{"formula": "TaSnS4", "case": "sheet, +1.2% biaxial strain in its plane", "xc": "LDA", "remark": "doubtful", "ΔE vs. the undeformed cell [meV/atom]": 2.672}
{"formula": "ordered Sc0.625Al0.375N", "sg": "No. 6", "xc": "PET-OMat-S (machine-learned potential)", "VRH shear modulus G [GPa]": 142.0, "VRH Young's modulus [GPa]": 346.9}
{"formula": "InAgS", "sg": "No. 47", "case": "under 15 GPa", "xc": "PBEsol", "mass density [g/cm^3]": 7.225, "mean nearest-neighbour (NN) spacing [Å]": 2.448, "mean distance between the sulfur site and the 4 closest atoms [Å]": 2.383}
{"formula": "ordered NbS1.25Se0.75", "sg": "No. 156", "case": "(0001)-plane biaxial strain: +3%", "xc": "r2SCAN+D3(BJ)", "remark": "doubtful", "density of electronic states g(E) within roughly 0.4 eV on either side of the Fermi level [states/eV per atom]": 0.698}
{"formula": "ordered Sn0.5Ge0.5S0.25Te0.75", "sg": "No. 8", "case": "(010)-plane biaxial strain: +2%", "xc": "revPBE", "theoretical smallest direct gap [eV]": 0.551}
{"formula": "Cu2InAlO4", "sg": "P-6m2", "xc": "MACE-MPA-0 (machine-learned potential)", "average volume per atom [A^3/atom]": 12.3}
{"formula": "Fe6CoNi5", "sg": "No. 123", "case": "under biaxial strain of +3% in the (001) plane, other dimensions fixed", "xc": "PBEsol", "remark": "doubtful: the average over energy may be far from the value at the Fermi level itself, and can even change the other way", "density of electronic states g(E) within roughly 0.4 eV on either side of the Fermi level [states/eV per atom]": 0.893}
{"formula": "CoCu2", "sg": "No. 164", "case": "under 4 GPa", "xc": "PBEsol", "total magnetic moment per atom [μB/atom]": 0.51}
{"formula": "perovskite YGaO3", "sg": "Pnma", "xc": "MACE-MPA-0 (machine-learned potential)", "B_0 [GPa]": 178}
{"formula": "PbGe4", "sg": "No. 119", "xc": "MACE-MPA-0 (machine-learned potential)", "remark": "without LO-TO splitting", "ω_max(Γ) [cm^-1]": 241}
{"formula": "SrAl2HfO6", "sg": "No. 44", "case": "constrained to the BaAl2HfO6 lattice", "xc": "PBE", "harmonic mean of the directional hole effective masses [m_e]": 1.181}
{"formula": "cubic zirconium dioxide", "xc": "GW (G₀W₀@LDA)", "theoretical band-gap energy [eV]": 4.91, "expt.": "band gap 5.8 eV (cubic fluorite, indirect)"}
{"formula": "LiGd4Sn15", "sg": "No. 166", "xc": "PBE+U", "formation enthalpy [eV/atom]": -0.36}
{"formula": "TaW6", "sg": "No. 139", "case": "(001)-plane biaxial strain: -0.75%", "xc": "GFN1-xTB (tight binding)", "average volume per atom [A^3/atom]": 16.7}
{"formula": "LaNiLi", "sg": "P-62m", "xc": "PBE", "average volume per atom [A^3/atom]": 20.8}
{"formula": "ordered W0.5Mo0.5S2", "sg": "No. 187", "case": "uniaxial strain ε = +1% along [0001]", "xc": "GFN1-xTB (tight binding)", "remark": "doubtful: it relaxed to a cell whose proportions differ from the given one's by over 8%", "theoretical smallest direct gap [eV]": 1.096, "expt.": "unstrained W0.5Mo0.5S2 (alloy, P63/mmc): smallest direct gap 1.92 eV (80 K, reflectance)"}
{"formula": "Zr4Al3C6", "sg": "No. 194", "xc": "r2SCAN", "formation enthalpy [eV/atom]": -0.81}
{"formula": "AgSi3", "sg": "No. 194", "xc": "PBE", "theoretical band-gap energy [eV]": 0.00}
{"formula": "IrPt7", "sg": "No. 65", "case": "under biaxial strain of -1.5% in the (001) plane, other dimensions fixed", "xc": "PBE", "density of electronic states g(E) within roughly 0.2 eV on either side of the Fermi level [states/eV per atom]": 1.555}
{"formula": "MnFeNi6", "sg": "P4/mmm", "case": "+2% uniaxial strain along [001]", "xc": "SevenNet-0 (machine-learned potential)", "average volume per atom [A^3/atom]": 11.2}
{"formula": "FePO3", "sg": "R3m", "case": "-0.5% biaxial strain in the (0001) plane", "xc": "PBEsol", "average volume per atom [A^3/atom]": 12.5}
{"formula": "orthorhombic lanthanum tantalate", "xc": "r2SCAN", "longest La bond length in the first coordination shell [Å]": 2.934}
{"formula": "CoAgCuAl", "sg": "No. 119", "case": "(001)-plane biaxial strain: -2%", "xc": "PET-OMat-S (machine-learned potential)", "ΔE vs. the undeformed cell [meV/atom]": 5.032, "mean in-plane stress σ_∥ (positive = tensile) [GPa]": -3.190}
{"formula": "InAlO3", "sg": "No. 161", "xc": "WC", "remark": "doubtful", "harmonic mean of the directional hole effective masses [m_e]": 2.559}